Compound  Symmetry  Case  Method  Remark  Result  lab value
FeCo4Sn5  P4/mmm  -  r²SCAN  doubtful: two programs disagree under PBEsol  n(589 nm) 2.894; k at 589 nm 3.045; n(193 nm) 1.212; k at 193 nm 2.870  -
Zn2TiO4  P4322  -1.5% biaxial strain in the (001) plane  HSE  -  cell parameter a 5.924 angstrom; unit cell dimension c 8.577 angstrom; D$_{calc}$ 5.355 g cm⁻³; mean nearest-neighbour distance 1.944 angstrom; min. Zn–1NN distance 1.970 angstrom; longest Zn–neighbour distance in the first coordination sphere 2.142 angstrom  unstrained Zn2TiO4 (P4322): a = 6.007, c = 8.415 Å (powder XRD); unstrained Zn2TiO4 (spinel, Fd-3m): density 5.33 g/cm³ (X-ray density)
Pd$_{6}$AuCu  P4/mmm  -  LDA  doubtful  DOS within ~0.2 eV of E$_{F}$ 1.052 states/eV per atom  -
TaWIrNi$_{5}$  Amm2  -  vdW-DF-cx  -  DOS within ~0.2 eV of E$_{F}$ 0.692 states/eV per atom  -